Simulation summary

Hf1 N6 Ti3 Zr2 (space group C2/m, monoclinic), (001) biaxial strain, ε∥ = -1.5%, ε⊥ = 0 / BLYP / density of states within about 0.4 eV of the Fermi level 0.421 states/eV per atom
Ni1 Pt1 Si2 Ti2 (space group Pmn21, orthorhombic) / rev-vdW-DF2 / density of states within about 0.4 eV of the Fermi level 0.477 states/eV per atom
Si1 Ti1 V1 (space group R3m, rhombohedral) / LDA / density of states within about 0.4 eV of the Fermi level 0.959 states/eV per atom
B12 Y1 (space group Fm-3m, cubic), lattice fixed to that of ZrB12 / revPBE (remark: doubtful) / density of states within about 0.4 eV of the Fermi level 0.073 states/eV per atom
scheelite-type YCrO4, (001) biaxial strain, ε∥ = +2%, ε⊥ = 0 / GGA-PBE / density of states within about 0.4 eV of the Fermi level 0.341 states/eV per atom / spin polarisation near the Fermi level 96.98 % / largest spin moment on one atom 0.769 μB / energy relative to the unstrained cell 9.743 meV/atom / mean in-plane stress, positive in tension 6.438 GPa
Mo5 N7 W2 (space group P-6m2, hexagonal), under biaxial strain of +3% in the (0001) plane / rev-vdW-DF2 / density of states within about 0.4 eV of the Fermi level 0.615 states/eV per atom
Fe2Mo (space group P63/mmc), -1% uniaxial strain along [11-20] / GGA-PBE (remark: doubtful) / density of states within about 0.4 eV of the Fermi level 1.149 states/eV per atom / spin polarisation near the Fermi level 11.94 % / largest spin moment on one atom 1.301 μB / energy relative to the unstrained cell 1.437 meV/atom / uniaxial stress, positive in tension -3.789 GPa
TiV2NbO8 (space group Cmmm) / GGA-PBEsol / density of states within about 0.4 eV of the Fermi level 0.449 states/eV per atom / spin polarisation near the Fermi level 90.60 % / largest spin moment on one atom 1.317 μB
C3 Ge4 Pb3 Si4 (space group R3m, rhombohedral), lattice fixed to that of Sn3Si4C3Ge4 / r²SCAN / density of states within about 0.4 eV of the Fermi level 0.262 states/eV per atom
Fe1 S1 Te1 (space group P21/c, monoclinic), [010] axis strained uniaxially by +1% / LDA (remark: doubtful) / density of states within about 0.4 eV of the Fermi level 0.610 states/eV per atom
Ca2 O4 Ru1 (space group Cmce, orthorhombic) / GGA-PBEsol / density of states within about 0.4 eV of the Fermi level 0.406 states/eV per atom / spin polarisation near the Fermi level -12.85 % / largest spin moment on one atom 0.629 μB [observed: Ca2 O4 Ru1 (S-Pbca (insulating)): ordered moment 1.3 μB (for Ru, neutron powder diffraction)]
Mn1 Te1 (space group R-3m, rhombohedral) / GGA-PBEsol / density of states within about 0.4 eV of the Fermi level 0.280 states/eV per atom / highest zone-centre vibration of the computed cell 153.3 cm⁻¹ / largest spin moment on one atom 3.998 μB [observed: Mn1 Te1 (NiAs type, P63/mmc): ordered moment 5 μB (for Mn)]
C3 Hf8 N3 (space group C2/m, monoclinic), under biaxial strain of +1% in the (001) plane / optB88-vdW / density of states within about 0.4 eV of the Fermi level 0.439 states/eV per atom
Al1 N3 Ti2 V2 (space group P63mc, hexagonal), P = 12 GPa / LDA / density of states within about 0.4 eV of the Fermi level 0.548 states/eV per atom
Fe2 Mn9 Pt1 (space group P4/mmm, tetragonal), [100] axis strained uniaxially by +3% / GGA-PBE / density of states within about 0.4 eV of the Fermi level 1.436 states/eV per atom
Co1 Ni3 Si8 (space group Pmmm, orthorhombic), +3.6% [001] uniaxial strain, lateral dimensions fixed / GGA-PBEsol (remark: doubtful: the k-mesh, or the interpolation on it, may be too coarse) / density of states within about 0.4 eV of the Fermi level 0.221 states/eV per atom
Ru6PtNiSi4 (space group Pm) / GGA-PBE / density of states within about 0.4 eV of the Fermi level 0.800 states/eV per atom
CuAl2-type CrSb2, opposite spins on successive (110) layers / MS2 / density of states within about 0.4 eV of the Fermi level 0.551 states/eV per atom / largest spin moment on one atom 3.004 μB [observed: CrSb2 (Pnnm): ordered moment 1.94 μB (for Cr, by neutron diffraction)]
Se8 Sn3 Ti1 (space group C2/m, monoclinic), under biaxial strain of +2% in the (100) plane / PBE+D3(BJ) / density of states within about 0.4 eV of the Fermi level 0.299 states/eV per atom / energy relative to the unstrained cell 6.018 meV/atom / mean in-plane stress, positive in tension 2.018 GPa
GeBiGa3Te7 (space group P3m1) / GGA-PBEsol (remark: doubtful: the average over energy may be far from the value at the Fermi level itself, and can even change the other way) / density of states within about 0.4 eV of the Fermi level 0.338 states/eV per atom
layered perovskite Sr2RuO4 (space group I4/mmm, tetragonal) / GGA-PBE / density of states within about 0.4 eV of the Fermi level 0.455 states/eV per atom
Fe3 Li4 Ni1 O8 (space group R-3m, rhombohedral), under biaxial strain of -3.6% in the (0001) plane / GGA-PBE / density of states within about 0.4 eV of the Fermi level 0.568 states/eV per atom / spin polarisation near the Fermi level -60.48 % / largest spin moment on one atom 1.280 μB
Ga3 Nd1 (space group Pm-3m, cubic) / LDA+U / density of states within about 0.4 eV of the Fermi level 0.381 states/eV per atom / largest spin moment on one atom 2.986 μB
Fe5 Ni1 O8 (space group R-3m, rhombohedral), under biaxial strain of +0.75% in the (10-10) plane / GGA-PBE (remark: not the ground state; doubtful: the run may have ended in a false, metastable or unconverged electronic or spin state) / density of states within about 0.4 eV of the Fermi level 0.722 states/eV per atom / spin polarisation near the Fermi level -93.22 % / largest spin moment on one atom 3.493 μB / energy relative to the unstrained cell 3.566 meV/atom / mean in-plane stress, positive in tension 2.133 GPa
Cr2 Mo1 O9 (space group P-3m1, trigonal), lattice fixed to that of Re2MoO9 / SCAN (remark: doubtful) / density of states within about 0.4 eV of the Fermi level 0.563 states/eV per atom
Ag5 Cu1 Sn2 (space group P21/m, monoclinic), [001] axis strained uniaxially by -1.2% / GGA-PBE / density of states within about 0.4 eV of the Fermi level 0.252 states/eV per atom
Al1 Ga1 In2 O4 (space group P-31m, trigonal) / GGA-PBEsol / density of states within about 0.4 eV of the Fermi level 0.035 states/eV per atom / energy relative to the P-3m1 order -3.002 meV/atom
Lu1 P1 Sb1 (space group C2, monoclinic) / vdW-DF-cx / density of states within about 0.4 eV of the Fermi level 0.241 states/eV per atom
Ni6 Pt1 (space group C2/m, monoclinic), FM ordering / PW91 / density of states within about 0.4 eV of the Fermi level 1.486 states/eV per atom / spin polarisation near the Fermi level -59.39 % / largest spin moment on one atom 0.693 μB
Cu6 Sn5 (space group C2/c, monoclinic), under biaxial strain of +1.5% in the (001) plane / WC / density of states within about 0.4 eV of the Fermi level 0.334 states/eV per atom
S1 Se1 V1 (space group P3m1, trigonal) / LDA / density of states within about 0.4 eV of the Fermi level 0.754 states/eV per atom / spin polarisation near the Fermi level -1.22 % / largest spin moment on one atom 0.183 μB
Hf1 Si8 Ti3 W3 Zr1 (space group Pmm2, orthorhombic), under biaxial strain of +2.4% in the (001) plane / GGA-PBE / density of states within about 0.4 eV of the Fermi level 0.550 states/eV per atom / mean in-plane stress, positive in tension 5.699 GPa